Within DFT-PBEsol, the (11-20) face of LaIrNi2 (space group R3m) (film thickness 8.4 Å) is found to have a calculated band gap of 0.00 eV.

Pt3Ni (space group R-3m) was studied in DFT-r2SCAN, where its lattice constant a equals 2.735 Å, its lattice constant c equals 26.73 Å, its density equals 18.53 g/cm³, its mean distance to the nearest neighbour equals 2.625 Å and its shortest distance between two atoms equals 2.588 Å.

Within DFT-r2SCAN, Ag3CuF8 (space group R-3m) is found to have a largest spin moment on one atom of 1.085 μB.

Within MS-PBEl, the (110) face of ZrIrCoZn (space group F-43m) (film thickness 4.3 Å) is found to have a density of states within about 0.2 eV of the Fermi level of 0.772 states/eV per atom.

Within DFT-PBEsol, the (100) face of MoCoP (space group Pnma) (film thickness 8.6 Å) is found to have a density of states within about 0.2 eV of the Fermi level of 0.935 states/eV per atom.

Within DFT-r2SCAN, Ta-site Al in Ba2BiTaO6 (space group R-3) (on 1 of 4 sublattice sites) is found to have a lattice constant a of 6.011 Å, a lattice constant c of 14.67 Å, a mean distance from the doped site to its 6 nearest neighbours of 2.003 Å and a change in volume per atom of -3.165 %.

The (11-20) face of Cs5CuBi2 (space group R-3m) (film thickness 9.7 Å) was studied in HISS+SOC (remark: doubtful: the gap is so narrow that the bands may be crossed or inverted), where its calculated band gap equals 0.04 eV.

Na-site Ca (site 2 of 2) in Na3Sn2F6Cl (space group R-3c) (on 1 of 6 sublattice sites) was studied in DFT-r2SCAN (remark: doubtful: the cells may be in different spin or electronic states, so their differences needn't come from the stated change), where its calculated widest gap near the Fermi level equals 1.567 eV. In experiments on undoped Na3Sn2F6Cl (R-3c), the optical gap is 3.88 eV (UV-vis-NIR diffuse reflectance edge).

Within BEEF-vdW, the (110) face of Ti2Ga3 (space group P4/m) (film thickness 13.2 Å) is found to have a work function of 3.93 eV.

Within PET-MAD-S 1.6 (machine-learned potential), C-site As in Y2CS (space group P6_3/mmc) (on 1 of 8 sublattice sites) is found to have a substitution energy of -1.44 eV.

Within DFT-r2SCAN, Mg2CdHgTe4 (space group I-4) is found to have a lattice constant a of 6.533 Å and a lattice constant c of 12.97 Å.

The (010) face of La2NSeF (space group C2/m) (film thickness 8.1 Å) was studied in DFT-HSE06, where its calculated smallest direct gap equals 2.631 eV.